TaMo8 (I4/mmm), (100) plane strained biaxially by +0.5% | DFT (PBEsol) | volume 16 Å³/atom
SrCuSb (P4/nmm) | DFT-LDA (remark: doubtful: differences from other cells or methods may come from unequal k-meshes, smearings or other settings) | lowest optical phonon at the zone centre (negative if imaginary) 43.44 cm⁻¹
Rh6CuNiGa8 (I4/mmm) | MACE-MPA-0 (machine-learned potential) | formation energy -0.6 eV/atom
FeIr8 (I4/mmm), (001) in-plane biaxial strain of +3%, no out-of-plane cell relaxation | DFT (r2SCAN) | mean distance to the nearest neighbour 2.742 Å | shortest distance from Ir to its first shell of neighbours 2.741 Å | longest distance from Ir to its first shell of neighbours 2.793 Å
InGaZnO4 (R3m), (11-20) plane strained biaxially by -3% | BLYP | mean electron effective mass 0.18 m_e; vs expt.: unstrained InGaZnO4 (amorphous): electron mass 0.34 m_e
Al2NP (R3m) | WC | formation energy -0.8 eV/atom
Ba4Ta2O9 (P63/m), uniaxial strain ε = -2.4% along [1-100] | hybrid DFT (HSE06) | volume 18 Å³/atom; vs expt.: unstrained Ba4Ta2O9 (P63/m): volume 17.83 Å³/atom (diffraction)
Ba2ZnCd (Imm2) | DFT (r2SCAN) (remark: doubtful: the k-mesh, or the interpolation on it, may be too coarse) | lattice constant a 4.052 Å | lattice constant b 5.851 Å | lattice constant c 11.58 Å